DFT results

crystal  space group  case  theory  remark  result  experiment
LiFeZr2O6  R3  -  PBEsol  -  lowest optical phonon at the zone centre (negative if imaginary) 156.9 cm⁻¹  -
orthorhombic Pb$_3$SnSSe$_2$Te  Pmm2, orthorhombic  -  HSE06  doubtful: the gap is so narrow that the bands may be inverted  mean electron effective mass 0.14 m_e  -
CdGeN2  I-4m2  -  LDA  -  volume 19.2 Å³/atom  -
tetragonal HgCd$_2$STe$_2$  I-4m2, tetragonal  -  Stillinger-Weber (force field)  -  volume 30.6 Å³/atom  -
orthorhombic Pb$_2$Sn$_3$Si$_3$  Amm2, orthorhombic  pressurized to 2 GPa  r²SCAN  -  density of states within about 0.2 eV of the Fermi level 0.092 states/eV per atom  -
rhombohedral Co$_3$PtSr$_2$  R-3m, rhombohedral  -  PBEsol  -  lowest optical phonon at the zone centre (negative if imaginary) 59.12 cm⁻¹  -
tetragonal Cu$_2$Ti$_3$  I4/mmm, tetragonal  -  EAM (force field)  -  shear modulus (Hill average) 34.45 GPa; Young's modulus (Hill average) 93.33 GPa; elastic constant C11 116.2 GPa; elastic constant C12 99.40 GPa; elastic constant C13 101.2 GPa; elastic constant C33 129.6 GPa  -
rhombohedral GaS  R-3m, rhombohedral  -  revPBE0  -  calculated band gap 3.16 eV  GaS (3-layer polytype, R-3m): band gap = 2.55 eV (film, room-temperature photoluminescence)
tetragonal IrBa$_2$O$_4$  I4/mmm, tetragonal  applied [100]–[001] shear of +1.2%  r²SCAN  -  lowest optical phonon at the zone centre (negative if imaginary) 95.86 cm⁻¹  -
hexagonal RuZn$_3$  P6$_3$/mmc, hexagonal  -  MACE-MPA-0 (machine-learned potential)  -  lowest optical phonon at the zone centre (negative if imaginary) 90.87 cm⁻¹  -
tetragonal NiMoW$_2$  P4/mmm, tetragonal  -  AM05  -  calculated band gap 0.00 eV  -
tetragonal AlInZr$_2$  P4/mmm, tetragonal  -  HSE06  -  density of states within about 0.2 eV of the Fermi level 0.509 states/eV per atom; mean Fermi velocity 5.190 10⁵ m/s; shear modulus (Hill average) 58.38 GPa; Young's modulus (Hill average) 147.3 GPa; elastic constant C11 182.2 GPa; elastic constant C12 67.87 GPa  -
Cs4HCl2Br  P2/m  -  r²SCAN  -  lowest optical phonon at the zone centre (negative if imaginary) 25.78 cm⁻¹; mean electronic relative permittivity 2.442; long-wavelength refractive index (mean over directions) 1.563  -
InGaAs2O8  C2  -  r2SCAN+D3(BJ)-ATM  -  highest zone-centre vibration of the computed cell 936.7 cm⁻¹  -
tetragonal PtSiP$_2$  P-4m2, tetragonal  -  r²SCAN  -  resistivity times mean free path, ρλ (in the basal plane) 17.52 10⁻¹⁶ Ω m²; resistivity times mean free path, ρλ (along c) 28.69 10⁻¹⁶ Ω m²  -
rhombohedral TlSr$_2$IO$_6$  R3, rhombohedral  -  PBEsol  doubtful: two programs disagree under PBEsol  hole mass (harmonic mean over directions) 2.826 m_e  -
monoclinic P$_2$S$_3$  P2$_1$/c, monoclinic  -  r2SCAN+D3(BJ)  without LO-TO splitting  highest zone-center phonon frequency 512 cm-1  -
HfNbCr4  F-43m  -  LDA  -  density of states within about 0.2 eV of the Fermi level 0.646 states/eV per atom  -
trigonal Sn$_3$Ti$_2$C$_5$  P3m1, trigonal  -  r2SCAN-L  -  formation energy 0.25 eV/atom  -
hexagonal Ni$_3$Ir$_3$CrV  P-6m2, hexagonal  -  optB88-vdW  -  net magnetic moment 0.15 μB/atom  -
BeAg2TiO4  I-42m  -  r²SCAN  -  mean electron effective mass 0.51 m_e  -
monoclinic BaSe$_2$  C2/c, monoclinic  -  HSE06  -  calculated smallest direct gap 1.752 eV  -
cubic Cu$_3$AsS$_4$  P-43m, cubic  uniaxially strained by -1% along [110]  r²SCAN  -  density 4.513 g/cm³; mean distance to the nearest neighbour 2.269 Å; shortest distance from As to its first shell of neighbours 2.290 Å; longest distance from As to its first shell of neighbours 2.299 Å; mean transverse strain 0.316 %  unstrained Cu3AsS4 (enargite, Pmn21): density = 4.4 g/cm³ (specific gravity)
orthorhombic Bi$_3$Al$_2$In  Imm2, orthorhombic  -  PBEsol  metallic, and in good metals electrons carry most of the heat; the lattice part leaves out scattering by electrons, so may be too high  lowest optical phonon at the zone centre (negative if imaginary) 29.76 cm⁻¹; mean lattice thermal conductivity at 300 K 6.225 W/(m K); mean lattice thermal conductivity at 300 K with a single isotope of each element 6.227 W/(m K)  -
orthorhombic TiTe  Pnma, orthorhombic  -  TPSS  -  density of states within about 0.4 eV of the Fermi level 0.751 states/eV per atom  -
cubic MnVSi$_2$  F-43m, cubic  -  r²SCAN  doubtful  net magnetic moment 0.21 μB/atom  -
trigonal Sc$_2$LaNSe$_2$  P-3m1, trigonal  -  mBEEF  -  density of states within about 0.2 eV of the Fermi level 0.401 states/eV per atom  -
monoclinic CH$_2$ClF  P2$_1$, monoclinic  pressurized to 2 GPa  HSE06+D3  -  calculated band gap 8.05 eV  -
monoclinic BiPTe  C2/m, monoclinic  pressurized to 1 GPa  r2SCAN+D3(BJ)  -  density 7.533 g/cm³; mean distance to the nearest neighbour 2.739 Å; mean distance from the P site to its first shell of neighbours 2.135 Å  -
triclinic CdZn$_5$S$_2$Se$_4$  P1, triclinic  -  Stillinger-Weber (force field)  -  volume 22.6 Å³/atom  -
ferroelectric LiNbO3  R3c  -  r²SCAN  -  lowest optical phonon at the zone centre (negative if imaginary) 156.1 cm⁻¹; mean electronic relative permittivity 4.903; long-wavelength refractive index (mean over directions) 2.214; birefringence (extraordinary less ordinary index) -0.057  electronic permittivity = 4.5 (single crystal, at 1060 nm, square of refractive index at 1.06 um), refractive index = 2.29 (at 600 nm), size of the birefringence = 0.086 (single crystal, at 633 nm)
monoclinic ZnSiPSb  Cc, monoclinic  +0.75% (001) biaxial strain  r²SCAN  -  lowest optical phonon at the zone centre (negative if imaginary) 77.36 cm⁻¹  -